## Bi2 Fe2 O12 Pb2 Ti1 Zr1 in C2
PBEsol results
remark: not the ground state
net spin moment: 0.50 μ_B/atom

## FeCo3, (001) film, about 8 Å thick ({111} on the underlying cubic axes), with Cu for the outermost Fe
LDA results
net spin moment: 1.20 μ_B/atom

## Co1 Fe1 in Cmmm
PBEsol results
net spin moment: 2.16 μ_B/atom
expt.: Co1 Fe1 (Pm-3m): saturation moment per atom = 2.4 μB (nearly complete atomic order)

## Cd1 Mn1 O7 V2 in C2
PBEsol0 results
net spin moment: 0.45 μ_B/atom

## As2 Cd2 Eu1 in P-3m1
r²SCAN results
net spin moment: 1.40 μ_B/atom
expt.: saturation moment per atom = 1.42 μB (trigonal layered, in a saturating field, 2 K, SQUID magnetisation)

## (110)-oriented inverse Heusler Mn2RuSi surface, 4.0 Å thick
PBE results
net spin moment: 1.57 μ_B/atom

## (11-20)-oriented Co1 W1 surface in P-6m2, 6.7 Å thick
r²SCAN results
net spin moment: 0.80 μ_B/atom

## Co1 Cr1 Fe1 O6 Sc1 in R3
r²SCAN results
net spin moment: 0.80 μ_B/atom

## (110)-oriented full-Heusler TiCo2Sn surface, 4.2 Å thick
r²SCAN results
remark: doubtful
net spin moment: 0.21 μ_B/atom

## Al2 Co1 Rh1 in P4/mmm
PBE results
net spin moment: 0.06 μ_B/atom

## Ho3 N4 Y1 in Pm-3m
PBEsol results
net spin moment: 1.51 μ_B/atom

## (111)-oriented L12 Pd3Fe surface, 8.8 Å thick
r²SCAN results
net spin moment: 1.08 μ_B/atom

## Cl1 Fe2 P1 in P4mm, freestanding sheet, 1 ML
PBE results
net spin moment: 1.16 μ_B/atom

## (001)-oriented gamma-nickel surface, 10.4 Å thick
PBEsol results
remark: doubtful
net spin moment: 0.64 μ_B/atom

## (0001)-oriented corundum vanadium(III) oxide surface in R-3c, 4.7 Å thick
PBEsol results
net spin moment: 0.78 μ_B/atom

## As2 Cr1 Cs1 Te7 in C2
LDA results
net spin moment: 0.27 μ_B/atom

## Al1 Co2 Ta1 in P4/mmm
PBE results
net spin moment: 0.44 μ_B/atom
expt.: Al1 Co2 Ta1 (Fm-3m): saturation moment per atom = 0.375 μB

## full-Heusler VCo2Sn
RPBE results
net spin moment: 0.75 μ_B/atom
expt.: saturation moment per atom = 0.302 μB (L2_1 Heusler)

## FeCoTi2 in Fm-3m
PBE results
net spin moment: 0.23 μ_B/atom

## (110)-oriented Mn1 P4 Rh1 surface in P2/m, 9.7 Å thick
PBEsol results
net spin moment: 0.09 μ_B/atom

## stranskiite (CuZn2As2O8), (001) surface, 6.3 Å thick
PBEsol0 results
net spin moment: 0.08 μ_B/atom

## TiNbO4 in I-4m2, (100) surface, 5.9 Å film
PBEsol results
net spin moment: 0.04 μ_B/atom

## Fe2GeO4 in Fd-3m
PBEsol results
net spin moment: 1.14 μ_B/atom

## manganese(II) tungstate (MnWO4) in P2/c, (001) surface, 5.0 Å thick
HSE06 results
net spin moment: 0.83 μ_B/atom